Calculations on Mg4 Ni1 S1 Te4 in I-4 with rVV10+SOC yield a calculated energy band gap of 0.00 eV.

Calculations on C1 In2 Mo2 in P6_3/mmc (+2% biaxial strain in the (0001) plane, other dimensions held) with LDA yield a calculated energy band gap of 0.00 eV.

With DD-r2SCANH, we obtain for Br2 Cl2 In2 Pb1 in C2/m a calculated energy band gap of 2.86 eV.

Calculations on Fe5 Mn1 Pd2 in Pmmm (+2% biaxial strain in the (001) plane) with r2SCAN-L yield a calculated energy band gap of 0.00 eV.

Calculations on ordered PbSe0.5Te0.5 in R-3m with GW (G₀W₀@r2SCAN) yield a calculated energy band gap of 0.99 eV. Measurements on PbSe0.5Te0.5 (alloy, Fm-3m) find a band gap of 0.3 eV (300 K, optical gap).

With HSE03, we obtain for Br6 La1 Na1 Sr1 in P3 a calculated energy band gap of 4.94 eV.

Calculations on Cd2 Mg1 S6 Zn3 in P3m1 with evGW@r2SCAN yield a calculated energy band gap of 3.06 eV.

With HSE, we obtain for NbVO4 in Pmc21 (remark: doubtful) a calculated energy band gap of 2.38 eV.

With HSE06+D3(BJ), we obtain for KrF3 in P21/c (at 1 GPa) a calculated energy band gap of 4.86 eV.

Calculations on Co1 In2 Ni2 in I4mm with HSE yield a calculated energy band gap of 0.00 eV.

Calculations on C2 Cu1 N2 Se2 in C2/m (at 0.5 GPa) with PBEsol+DMFT yield a calculated energy band gap of 0.00 eV.

Calculations on Ni2 Pt1 Ru6 in P-3m1 (at 6 GPa) with HISS yield a calculated energy band gap of 0.00 eV.

Calculations on Nb8Pt in Fmmm with HISS yield a calculated energy band gap of 0.00 eV.

Calculations on Cu1 Ni3 in Pmm2 with HSEsol yield a calculated energy band gap of 0.00 eV.

Calculations on C1 N5 Zr6 in C2/m with GGA-PBEsol yield a calculated energy band gap of 0.00 eV.

Calculations on Co2 Ni5 Sn1 in I4/mmm (at 10 GPa) with HSE03 yield a calculated energy band gap of 0.00 eV.

Calculations on Co1 Cs1 O2 in Fd-3m with r²SCAN yield a calculated energy band gap of 0.00 eV.

Calculations on Br2 Fe1 I2 Li1 in C2 with HSE yield a calculated energy band gap of 2.64 eV.

With r²SCAN, we obtain for ordered Ta0.5Nb0.5Co2 in P6_3mc (no spin) a calculated energy band gap of 0.00 eV.

Calculations on Al8 Bi3 P5 in Amm2 with DD-r2SCANH yield a calculated energy band gap of 0.90 eV.

Calculations on C20H20S2 in P-1 (at 0.5 GPa) with HSE06+D3 yield a calculated energy band gap of 3.48 eV.

Calculations on MgHfO3 in P4mm with LDA yield a calculated energy band gap of 2.01 eV.

Calculations on Al5 Co1 Ti2 in C2/m with HSE yield a calculated energy band gap of 0.00 eV.

Calculations on Nb1 Pd1 Pt1 Rh1 in P4mm with r2SCAN+rVV10 yield a calculated energy band gap of 0.00 eV.